First-principles data

- α-gallium(III) nitride, under biaxial strain of +1% in the (10-10) plane: DFT-PBEsol volume 11.5 Å³/atom; vs experimental value: unstrained GaN (P63mc): volume = 11.52 Å³/atom (diffraction)
- intermetallic Pt2CoAl3 (P4/mmm), [110] axis strained uniaxially by +1.5%: HISS volume 13.2 Å³/atom
- TaVB4 (tantalum vanadium boride) (P6/mmm), 2:2 superlattice: DFT-r2SCAN volume 8.4 Å³/atom
- AuC4N3 (Ima2): PET-OMat-S+D3(BJ) (machine-learned potential) volume 15.5 Å³/atom
- Br2HLu (P6_3/mmc): HSE06+D3(BJ) volume 20.2 Å³/atom
- Sc2SnO (scandium tin oxide) (R-3m): DFT-PBEsol volume 16.4 Å³/atom
- PdPt5Ag2 (Immm), -0.8% uniaxial strain along [001]: HISS volume 15.4 Å³/atom
- ordered In0.2Ga0.8P0.2As0.8 (R3m): DFT-PBEsol volume 23.2 Å³/atom